* ZnCr2Se4 in Fd-3m: PBE+U, of the electrons alone, at long wavelengths refractive index anisotropy (Δn) 0.000, RI 3.425
* rhombohedral InMg2B3 in R-3m: r2SCAN formation enthalpy -0.1 eV/atom
* Se2Cl2 in Pcca: r2SCAN+D4 calculated smallest direct band-gap energy E_g,dir 2.12 eV
* chalcopyrite magnesium silicon arsenide: an optimally tuned hybrid with spin-orbit coupling calculated VBM–CBM gap 2.0 eV; vs measured: band gap = 1.83 eV